Computed values

## Ir3Si (I4/mcm)
r2SCAN, from the optical spectrum results
conduction-electron plasma energy: 2.61 eV

## K2BaCdP2 (Pmc2_1)
HSE06 hybrid DFT results
theoretical band gap E_g: 1.08 eV

## Ba2IrO5 (Pnma), temperature: 600
Boltzmann equation in r2SCAN results
average phonon broadening relative to mode frequency at 600 K from the BTE with the r2SCAN functional: 7.05 %
relative coherence contribution to the lattice thermal conductivity at 600 K (BTE, r2SCAN): 41.71 %

## CaIn2O4 (Fd-3m)
HSE06 hybrid DFT results
net magnetic moment μ: 0.00 μB per atom

## Zn3TeS2 (Fdd2)
AMSET without the carriers' screening of phonons (r2SCAN's bands fitted to HSE06's, with spin-orbit coupling) results
polar optical phonon (POP) fraction of intrinsic electron scattering at 600 K: 96 %
n-type power factor anisotropy at 600 K (AMSET, best-axis peak over worst-axis value at the same doping): 1.1
(S²σ)_max along the best-performing axis (n-type, T = 600 K, AMSET): 4.4 μW/(cm K²)
electron conductivity σ_n at 600 K (10¹⁹ electrons/cm³, AMSET): 129 S/cm
μ_n from AMSET at 600 K and 10¹⁹ electrons/cm³: 81 cm2/V·s

## InAl3N4 (Cm)
HSE06 with spin-orbit coupling where it matters, at 300 K results
hole density-of-states effective mass (HSE06): 3.30 m_e

## CaGa2S4 (011) surface (Cccm)
r2SCAN meta-GGA results
E_vac − E_VBM: 6.78 eV

## LuAl3C3 (20-21) surface (P6_3/mmc)
r2SCAN meta-GGA results
remark: may be polar
surface energy per unit area: 2.08 J/m2

## Hf3TiN2 (Amm2)
a learned potential, harmonic, on a structure that the potential relaxed and DFT didn't results
wavenumber of the lowest-lying q = 0 optical phonon computed with an ML potential (negative for an unstable mode): 36 1/cm
highest zone-centre mode wavenumber from an ML force field neglecting LO/TO splitting: 586 1/cm
lowest phonon frequency at cell-doubling wavevectors from a machine-learning potential (negative if imaginary): 72 1/cm
MLIP minimum phonon frequency ω_min (negative if imaginary, otherwise 0): 0 1/cm
highest phonon wavenumber calculated with a machine-learning force field: 586 1/cm
mean phonon frequency ⟨ω⟩ (MLIP): 287 1/cm

## Zr4Tc (I4/m)
r2SCAN meta-GGA results
E_form: -0.20 eV atom⁻¹

## YVO4 (I4_1/amd), temperature: 300, mass of: Y, mass: 45.0
Boltzmann equation in PET-MAD, on a structure that the potential relaxed and DFT didn't, with Y's mass set to 45 results
average lattice thermal conductivity at 300 K from the Boltzmann transport equation (machine-learned potential, mass of one element changed): 11.23 W/m·K
maximum directional κ_lat at T = 300 K from the phonon BTE with an ML potential and an artificial mass for one element: 15.62 W/m·K
lattice thermal conductivity along the least conductive direction at 300 K (BTE, machine-learned potential, atomic mass of one element changed): 9.03 W/m·K
κ_L,max/κ_L,min at 300 K with the mass of one element altered (MLIP, BTE): 1.73
average isotopically pure lattice thermal conductivity at 300 K (BTE, machine-learning potential, atomic mass of one element changed): 11.25 W/m·K
average phonon linewidth-to-frequency ratio at 300 K from the Boltzmann transport equation using a machine-learned potential with the mass of one element altered: 1.58 %

## La3IrSn (Pnma)
r2SCAN meta-GGA results
elastic shear modulus: 13 GPa
modulus of elasticity in tension: 35 GPa

## FeC3O3S (001) surface (P-1), treated as non-magnetic
r2SCAN meta-GGA results
E_vac − E_VBM: 6.03 eV

## AgMgGaSe3 (Cm)
HSE06, with r2SCAN's spin-orbit correction results
theoretical energy gap of the photodiode's absorbing layer: 1.30 eV

## Li2BaI4 (I-42d)
r2SCAN meta-GGA results
elastic shear modulus: 6 GPa
modulus of elasticity in tension: 16 GPa

## Sr2Nb2O7 (Cmc21)
r2SCAN meta-GGA results
theoretical band gap E_g: 3.21 eV
lab value: optical gap 3.87 eV (at an unstated temperature, by diffuse reflectance, on a powder)